DFT results

Calculations on ordered EuS0.5Te0.5 (space group #166) with PET-OMat-S (machine-learned potential) yield a Voigt–Reuss–Hill shear modulus of 28.62 GPa, a Hill-averaged Young's modulus of 69.89 GPa, an elastic stiffness c11 of 76.98 GPa, an elastic stiffness c12 of 18.22 GPa, an elastic stiffness c13 of 29.36 GPa and an elastic stiffness c33 of 68.23 GPa.
Calculations on ordered Sc0.25Ga0.5Al0.25N (space group #65) with PET-OMAD-S (machine-learned potential) yield a Voigt–Reuss–Hill shear modulus of 138.5 GPa, a Hill-averaged Young's modulus of 342.9 GPa, a Poisson's ratio νH in the Hill approximation of 0.238, a polycrystalline longitudinal elastic wave velocity vl of 8.348 km/s, a transverse wave speed cT in a polycrystalline solid of 4.895 km/s and a ΘD (elastic) of 760.1 K.
Calculations on ordered Ga0.625Al0.375Te (space group #156) with PET-MAD-S 1.6+D3(BJ) (machine-learned potential) yield a Voigt–Reuss–Hill shear modulus of 16.43 GPa, a Hill-averaged Young's modulus of 40.40 GPa, an elastic stiffness c11 of 75.37 GPa, an elastic stiffness c12 of 19.97 GPa, an elastic stiffness c13 of 8.14 GPa and an elastic stiffness c33 of 28.74 GPa.
Calculations on zinc blende GeC (space group #216) with r²SCAN yield a Voigt–Reuss–Hill shear modulus of 162.0 GPa, a Hill-averaged Young's modulus of 378.3 GPa, an energy difference ΔE with respect to the P3m1 phase of -1.42 meV per atom, a Poisson's ratio νH in the Hill approximation of 0.167 and a Vickers hardness HV from an empirical formula of 24.47 GPa.
With PET-OMAD-S (machine-learned potential), we obtain for Ga7AlP3As5 (space group Pm) a Voigt–Reuss–Hill shear modulus of 39.22 GPa and a Hill-averaged Young's modulus of 99.15 GPa.
Calculations on Nb2Ta2TiN5 (space group #166) with PET-OMat-S (machine-learned potential) yield a Voigt–Reuss–Hill shear modulus of 87.19 GPa, a Hill-averaged Young's modulus of 236.9 GPa, an elastic stiffness c11 of 390.2 GPa, an elastic stiffness c12 of 178.7 GPa, an elastic stiffness c13 of 258.0 GPa and an elastic stiffness c33 of 350.0 GPa.
Calculations on GaTlPAs (space group #160) with PET-MAD-S 1.6 (machine-learned potential) yield a Voigt–Reuss–Hill shear modulus of 28.58 GPa, a Hill-averaged Young's modulus of 73.69 GPa, an elastic stiffness c11 of 97.12 GPa, an elastic stiffness c12 of 36.15 GPa, an elastic stiffness c13 of 34.72 GPa and an elastic stiffness c33 of 120.8 GPa.
Calculations on TiNb2N3 (space group Immm) with MACE-MPA-0 (machine-learned potential) yield a Voigt–Reuss–Hill shear modulus of 105.6 GPa and a Hill-averaged Young's modulus of 282.3 GPa.
With PBEsol+D3, we obtain for CdCaBr4 (space group #12) (at the lattice parameters of CaCdCl4) a Voigt–Reuss–Hill shear modulus of 16.75 GPa and a Hill-averaged Young's modulus of 46.30 GPa.
Calculations on GaAl2BSb4 (space group P3m1) with PET-MAD-S 1.6 (machine-learned potential) yield a Voigt–Reuss–Hill shear modulus of 33.87 GPa, a Hill-averaged Young's modulus of 84.84 GPa, an elastic stiffness c11 of 100.5 GPa, an elastic stiffness c12 of 35.17 GPa, an elastic stiffness c13 of 26.95 GPa and an elastic stiffness c33 of 137.9 GPa.
With PET-OMAD-S (machine-learned potential), we obtain for ordered MgGe0.5Si0.5N2 (space group #7) a Voigt–Reuss–Hill shear modulus of 90.57 GPa and a Hill-averaged Young's modulus of 228.9 GPa.
With PET-OMAD-S (machine-learned potential), we obtain for YLaS3 (space group #156) a Voigt–Reuss–Hill shear modulus of 17.63 GPa, a Hill-averaged Young's modulus of 48.47 GPa, an elastic stiffness c11 of 87.73 GPa, an elastic stiffness c12 of 64.97 GPa, an elastic stiffness c13 of 50.09 GPa and an elastic stiffness c33 of 78.85 GPa.
Calculations on ordered Mg1.5Cd1.5CuO4 (space group #25) with SevenNet-l3i5 (machine-learned potential) yield a Voigt–Reuss–Hill shear modulus of 41.77 GPa, a Hill-averaged Young's modulus of 113.2 GPa, a Poisson's ratio νH in the Hill approximation of 0.355, a polycrystalline longitudinal elastic wave velocity vl of 5.523 km/s, a transverse wave speed cT in a polycrystalline solid of 2.616 km/s and a ΘD (elastic) of 390.4 K.
Calculations on zinc blende Sn0.5Ge0.5 with MACE-MPA-0 (machine-learned potential) yield a Voigt–Reuss–Hill shear modulus of 19.15 GPa, a Hill-averaged Young's modulus of 51.18 GPa, an elastic stiffness c11 of 69.72 GPa, an elastic stiffness c12 of 43.30 GPa and an elastic stiffness c44 of 24.56 GPa.
Calculations on cinnabar (HgS) (space group P3221) with r²SCAN yield a Voigt–Reuss–Hill shear modulus of 11.23 GPa, a Hill-averaged Young's modulus of 27.79 GPa, an elastic stiffness c11 of 29.28 GPa, an elastic stiffness c12 of 7.57 GPa and an elastic stiffness c13 of 11.65 GPa. In experiments on it, the C11 is 35 GPa (α, 300 K), the C12 is 7.02 GPa (cinnabar, single crystal) and the C13 is 8.66 GPa (α (cinnabar), single crystal, constant electric field).
Calculations on wurtzite BeTe with PBE+D3 (remark: doubtful) yield a Voigt–Reuss–Hill shear modulus of 39.35 GPa, a Hill-averaged Young's modulus of 105.2 GPa, an elastic stiffness c11 of 160.7 GPa, an elastic stiffness c12 of 84.01 GPa, an elastic stiffness c13 of 69.54 GPa and an elastic stiffness c33 of 199.8 GPa.
With PET-OMat-S (machine-learned potential), we obtain for LiCs2SbBr6 (space group #123) a Voigt–Reuss–Hill shear modulus of 6.59 GPa, a Hill-averaged Young's modulus of 16.95 GPa, an elastic stiffness c11 of 39.16 GPa, an elastic stiffness c12 of 8.46 GPa, an elastic stiffness c13 of 6.92 GPa and an elastic stiffness c33 of 12.82 GPa.
With PET-OMat-S (machine-learned potential), we obtain for TaAs (space group #109) a Voigt–Reuss–Hill shear modulus of 94.08 GPa, a Hill-averaged Young's modulus of 239.3 GPa, an elastic stiffness c11 of 276.9 GPa, an elastic stiffness c12 of 157.0 GPa, an elastic stiffness c13 of 119.2 GPa and an elastic stiffness c33 of 241.8 GPa.
Calculations on Al6AgAuLa2 (space group #99) with PET-OMAD-S (machine-learned potential) yield a Voigt–Reuss–Hill shear modulus of 39.43 GPa, a Hill-averaged Young's modulus of 101.4 GPa, an elastic stiffness c11 of 116.8 GPa, an elastic stiffness c12 of 57.06 GPa, an elastic stiffness c13 of 58.92 GPa and an elastic stiffness c33 of 129.5 GPa.
With PET-OMAD-S (machine-learned potential), we obtain for ZrSn2GeS4Se4 (space group #5) a Voigt–Reuss–Hill shear modulus of 7.77 GPa, a Hill-averaged Young's modulus of 19.93 GPa, a Poisson's ratio νH in the Hill approximation of 0.282, a polycrystalline longitudinal elastic wave velocity vl of 2.482 km/s, a transverse wave speed cT in a polycrystalline solid of 1.368 km/s and a ΘD (elastic) of 149.2 K.
With PET-OMat-S (machine-learned potential), we obtain for PtTiSi (space group #216) (at the lattice parameters of TiNiSi) a Voigt–Reuss–Hill shear modulus of 83.57 GPa, a Hill-averaged Young's modulus of 231.6 GPa, an elastic stiffness c11 of 417.6 GPa, an elastic stiffness c12 of 295.9 GPa, an elastic stiffness c44 of 103.3 GPa and a Poisson's ratio νH in the Hill approximation of 0.385.
Calculations on Y3AlO6 (space group R3) with SevenNet-0 (machine-learned potential) yield a Voigt–Reuss–Hill shear modulus of 64.85 GPa, a Hill-averaged Young's modulus of 168.7 GPa, an elastic stiffness c11 of 268.8 GPa, an elastic stiffness c12 of 134.1 GPa, an elastic stiffness c13 of 87.21 GPa and an elastic stiffness c33 of 168.3 GPa.
Calculations on In2CS (space group P3m1) with PBE+D3(BJ) (remark: doubtful) yield a Voigt–Reuss–Hill shear modulus of 29.18 GPa, a Hill-averaged Young's modulus of 76.97 GPa, an elastic stiffness c11 of 129.9 GPa, an elastic stiffness c12 of 58.14 GPa, an elastic stiffness c13 of 31.55 GPa and an elastic stiffness c33 of 136.4 GPa.
Calculations on layered hexagonal AlN (space group #194) (P = 10 GPa) with PBEsol yield a Voigt–Reuss–Hill shear modulus of 125.6 GPa, a Hill-averaged Young's modulus of 323.6 GPa and an enthalpy difference with respect to wurtzite of 49.40 meV per atom. In the lab, AlN (P63mc) at ambient pressure shows a shear modulus of 131 GPa and a Young's modulus of 340 GPa.
Calculations on Ta4CrC5 (space group R-3m) with SevenNet-l3i5 (machine-learned potential) yield a Voigt–Reuss–Hill shear modulus of 142.4 GPa, a Hill-averaged Young's modulus of 366.2 GPa, an elastic stiffness c11 of 481.9 GPa, an elastic stiffness c12 of 179.7 GPa, an elastic stiffness c13 of 208.3 GPa and an elastic stiffness c33 of 408.4 GPa.
Calculations on Mg7Ta (space group Fm-3m) with MACE-MPA-0 (machine-learned potential) yield a Voigt–Reuss–Hill shear modulus of 24.50 GPa, a Hill-averaged Young's modulus of 63.39 GPa, an elastic stiffness c11 of 63.90 GPa, an elastic stiffness c12 of 44.83 GPa and an elastic stiffness c44 of 45.15 GPa.
With SevenNet-l3i5 (machine-learned potential), we obtain for TiCrN2 (space group #123) a Voigt–Reuss–Hill shear modulus of 87.16 GPa, a Hill-averaged Young's modulus of 230.8 GPa, an elastic stiffness c11 of 344.7 GPa, an elastic stiffness c12 of 170.6 GPa, an elastic stiffness c13 of 138.2 GPa and an elastic stiffness c33 of 380.5 GPa.
Calculations on BaCd2Sb2 (space group P-3m1) with PBEsol yield a Voigt–Reuss–Hill shear modulus of 15.66 GPa, a Hill-averaged Young's modulus of 41.89 GPa, an elastic stiffness c11 of 77.76 GPa, an elastic stiffness c12 of 27.55 GPa, an elastic stiffness c13 of 27.80 GPa and an elastic stiffness c33 of 66.04 GPa.
With PW91, we obtain for AlSb (space group #216) a Voigt–Reuss–Hill shear modulus of 29.30 GPa, a Hill-averaged Young's modulus of 73.53 GPa, an elastic stiffness c11 of 77.44 GPa, an elastic stiffness c12 of 36.20 GPa and an elastic stiffness c44 of 37.08 GPa. When it is measured, the shear modulus is 31.1 GPa (zincblende, isotropic polycrystal average), the Young's modulus is 79.4 GPa (zincblende, isotropic polycrystal average), the C11 is 87.7 GPa (single crystal, 300 K), the C12 is 43.41 GPa (zinc blende, 300 K) and the C44 is 40.76 GPa.
With LDA, we obtain for GeBi2S4 (space group #166) (remark: doubtful: it relaxed to a cell whose proportions differ from the given one's by over 8%) a Voigt–Reuss–Hill shear modulus of 12.00 GPa, a Hill-averaged Young's modulus of 33.67 GPa, an elastic stiffness c11 of 85.52 GPa, an elastic stiffness c12 of 60.05 GPa, an elastic stiffness c13 of 44.97 GPa and an elastic stiffness c33 of 64.25 GPa.
Calculations on SnPb4Te5 (space group #139) with PET-OMAD-S (machine-learned potential) yield a Voigt–Reuss–Hill shear modulus of 20.52 GPa, a Hill-averaged Young's modulus of 52.82 GPa, an elastic stiffness c11 of 69.36 GPa, an elastic stiffness c12 of 51.81 GPa, an elastic stiffness c13 of 3.14 GPa and an elastic stiffness c33 of 117.4 GPa.
With MACE-MPA-0+D3(BJ) (machine-learned potential), we obtain for ordered BaTi0.5Zr0.5O3 (space group #225) a Voigt–Reuss–Hill shear modulus of 94.20 GPa, a Hill-averaged Young's modulus of 236.3 GPa, an elastic stiffness c11 of 285.8 GPa, an elastic stiffness c12 of 97.67 GPa and an elastic stiffness c44 of 94.28 GPa.